Computed values

We ran r2SCAN shifted to the HSE06 gap on Bi2PdO5 [Pnma, No. 62] and found that its long-wavelength index of refraction is 2.87, its high-frequency dielectric constant is 8.24, its n(589 nm) is 2.54, its long-wavelength birefringence is 0.734, its birefringence at a wavelength of 589 nm is 0.498 and its direct absorption onset at α = 1 μm⁻¹ is 1.46 eV. Experimentally, CaClF (P4/nmm) has a refractive index of 1.635 (at 589 nm, along c). When PbFCl-type CaClF is calculated with r2SCAN shifted to the HSE06 gap, the long-wavelength index of refraction is 1.70, the high-frequency dielectric constant is 2.88, the n(589 nm) is 1.72, the long-wavelength birefringence is 0.025, the birefringence at a wavelength of 589 nm is 0.027 and the Abbe number (νd) is 57. Experiment gives PbAs2O6 (P-31m) a refractive index of 2.2 (mean index, visible light). We ran r2SCAN shifted to the HSE06 gap on PbAs2O6 [P-31m] and found that its long-wavelength index of refraction is 2.00, its high-frequency dielectric constant is 3.99, its n(589 nm) is 2.04, its long-wavelength birefringence is 0.025, its birefringence at a wavelength of 589 nm is 0.031 and its Abbe number (νd) is 31. We ran r2SCAN+rVV10 shifted to the HSE06 gap on La2ONAt [C2/m, No. 12] and found that its long-wavelength index of refraction is 2.34, its high-frequency dielectric constant is 5.50, its n(589 nm) is 2.46, its long-wavelength birefringence is 0.156, its birefringence at a wavelength of 589 nm is 0.197 and its Abbe number (νd) is 15. When Ba2Ga2O5 [Imma] is calculated with r2SCAN shifted to the HSE06 gap, the long-wavelength index of refraction is 1.98, the high-frequency dielectric constant is 3.94, the n(589 nm) is 2.04, the long-wavelength birefringence is 0.051, the birefringence at a wavelength of 589 nm is 0.053 and the Abbe number (νd) is 20. When Tl2TbErSe4 [P2/m, No. 10] is calculated with r2SCAN+rVV10 shifted to the HSE06 gap, the long-wavelength index of refraction is 2.73, the high-frequency dielectric constant is 7.46, the n(589 nm) is 2.98, the long-wavelength birefringence is 0.098, the birefringence at a wavelength of 589 nm is 0.126 and the direct absorption onset at α = 1 μm⁻¹ is 2.91 eV. When BaAu2SnSe4 [C2221] is calculated with r2SCAN+rVV10 shifted to the HSE06 gap, the long-wavelength index of refraction is 2.87, the high-frequency dielectric constant is 8.24, the n(589 nm) is 3.45, the long-wavelength birefringence is 0.318, the birefringence at a wavelength of 589 nm is 0.420 and the direct absorption onset at α = 1 μm⁻¹ is 1.48 eV. We ran r2SCAN+U shifted to the HSE06 gap on HfV2MoO6 [R3, No. 146] and found that its long-wavelength index of refraction is 2.34, its high-frequency dielectric constant is 5.50, its n(589 nm) is 3.28, its long-wavelength birefringence is 0.017, its birefringence at a wavelength of 589 nm is 0.433 and its direct absorption onset at α = 1 μm⁻¹ is 2.07 eV. When Tl3MnIn3Br8 [R-3m, No. 166] is calculated with r2SCAN+U+rVV10 shifted to the HSE06 gap, the long-wavelength index of refraction is 2.17, the high-frequency dielectric constant is 4.70, the n(589 nm) is 2.33, the long-wavelength birefringence is 0.006, the birefringence at a wavelength of 589 nm is 0.010 and the direct absorption onset at α = 1 μm⁻¹ is 2.47 eV. When C14H18N4O2S2Si [C2] is calculated with r2SCAN+rVV10 shifted to the HSE06 gap, the long-wavelength index of refraction is 1.78, the high-frequency dielectric constant is 3.17, the n(589 nm) is 1.84, the long-wavelength birefringence is 0.226, the birefringence at a wavelength of 589 nm is 0.259 and the Abbe number (νd) is 17. We ran r2SCAN shifted to the HSE06 gap on TlAsO4 [Cmcm, No. 63] and found that its long-wavelength index of refraction is 1.96, its high-frequency dielectric constant is 3.85, its n(589 nm) is 2.03, its long-wavelength birefringence is 0.077, its birefringence at a wavelength of 589 nm is 0.068 and its direct absorption onset at α = 1 μm⁻¹ is 3.13 eV. When Rb3NaCe3S8 [R-3m, No. 166] is calculated with r2SCAN+rVV10 shifted to the HSE06 gap, the long-wavelength index of refraction is 2.29, the high-frequency dielectric constant is 5.23, the n(589 nm) is 2.81, the long-wavelength birefringence is 0.254, the birefringence at a wavelength of 589 nm is 0.693 and the direct absorption onset at α = 1 μm⁻¹ is 2.10 eV. When KNaLiBr3 [P21/m, No. 11] is calculated with r2SCAN+rVV10 shifted to the HSE06 gap, the long-wavelength index of refraction is 1.65, the high-frequency dielectric constant is 2.72, the n(589 nm) is 1.67, the long-wavelength birefringence is 0.005, the birefringence at a wavelength of 589 nm is 0.005 and the Abbe number (νd) is 38. When C32H30Fe2N4O2 [P-1, No. 2] is calculated with r2SCAN+rVV10 shifted to the HSE06 gap, the long-wavelength index of refraction is 1.82, the high-frequency dielectric constant is 3.30, the n(589 nm) is 1.86, the long-wavelength birefringence is 0.141, the birefringence at a wavelength of 589 nm is 0.169 and the Abbe number (νd) is 27. We ran r2SCAN+rVV10 shifted to the HSE06 gap on BaCuSb [I41md, No. 109] and found that its long-wavelength index of refraction is 3.54, its high-frequency dielectric constant is 12.5, its n(589 nm) is 4.84, its long-wavelength birefringence is 0.342, its birefringence at a wavelength of 589 nm is 0.262 and its direct absorption onset at α = 1 μm⁻¹ is 0.97 eV. When LaMoN3 [P21/m, No. 11] is calculated with r2SCAN shifted to the HSE06 gap, the long-wavelength index of refraction is 2.65, the high-frequency dielectric constant is 7.01, the n(589 nm) is 2.88, the long-wavelength birefringence is 0.145, the birefringence at a wavelength of 589 nm is 0.167 and the direct absorption onset at α = 1 μm⁻¹ is 2.40 eV. We ran r2SCAN shifted to the HSE06 gap on Tl2Ag2US4 [C2/m, No. 12] and found that its long-wavelength index of refraction is 2.64, its high-frequency dielectric constant is 6.96, its n(589 nm) is 2.90, its long-wavelength birefringence is 0.129, its birefringence at a wavelength of 589 nm is 0.212 and its direct absorption onset at α = 1 μm⁻¹ is 2.15 eV. We ran r2SCAN shifted to the HSE06 gap on LiYSc4S8 [R3m, No. 160] and found that its long-wavelength index of refraction is 2.38, its high-frequency dielectric constant is 5.67, its n(589 nm) is 2.54, its long-wavelength birefringence is 0.013, its birefringence at a wavelength of 589 nm is 0.022 and its Abbe number (νd) is 11. We ran r2SCAN shifted to the HSE06 gap + spin-orbit coupling on NaAt·2H2O [P-1, No. 2] and found that its long-wavelength index of refraction is 1.74, its high-frequency dielectric constant is 3.03, its n(589 nm) is 1.80, its long-wavelength birefringence is 0.040, its birefringence at a wavelength of 589 nm is 0.050 and its Abbe number (νd) is 17. We ran r2SCAN shifted to the HSE06 gap on KTeOF3 [P21] and found that its long-wavelength index of refraction is 1.56, its high-frequency dielectric constant is 2.42, its n(589 nm) is 1.58, its long-wavelength birefringence is 0.060, its birefringence at a wavelength of 589 nm is 0.065 and its Abbe number (νd) is 41. When SmSF [P4/nmm, No. 129] is calculated with r2SCAN shifted to the HSE06 gap, the long-wavelength index of refraction is 2.31, the high-frequency dielectric constant is 5.35, the n(589 nm) is 2.43, the long-wavelength birefringence is 0.178, the birefringence at a wavelength of 589 nm is 0.236 and the direct absorption onset at α = 1 μm⁻¹ is 2.60 eV. When LiAg2AsBr6 [R3, No. 146] is calculated with r2SCAN+rVV10 shifted to the HSE06 gap, the long-wavelength index of refraction is 2.28, the high-frequency dielectric constant is 5.22, the n(589 nm) is 2.44, the long-wavelength birefringence is 0.016, the birefringence at a wavelength of 589 nm is 0.030 and the Abbe number (νd) is 10. When PbGaBrCl4 [C2/m, No. 12] is calculated with r2SCAN shifted to the HSE06 gap + spin-orbit coupling, the long-wavelength index of refraction is 1.84, the high-frequency dielectric constant is 3.39, the n(589 nm) is 1.90, the long-wavelength birefringence is 0.091, the birefringence at a wavelength of 589 nm is 0.105 and the Abbe number (νd) is 19. We ran r2SCAN+rVV10 shifted to the HSE06 gap on Cu2AsBr5 [P1, No. 1] and found that its long-wavelength index of refraction is 2.42, its high-frequency dielectric constant is 5.85, its n(589 nm) is 3.40, its long-wavelength birefringence is 0.560, its birefringence at a wavelength of 589 nm is 1.888 and its direct absorption onset at α = 1 μm⁻¹ is 2.02 eV.